Simulation summary

Compound & Symmetry & Functional & Cell volume per atom [Å^3/atom] & measured \\
\hline
TlBiS2 & P63/mmc & DFT-r2SCAN & 27.3 & TlBiS2 (R-3m): volume 26.59 Å³/atom (295 K, diffraction) \\
Ge2V & P6222 & r2SCAN+rVV10 & 14.3 & - \\
O48Si23Tc & C2 & PBE0 & 13.3 & - \\
O32Ti13Zn6 & P2/m & DFT-HSE06 & 10.8 & - \\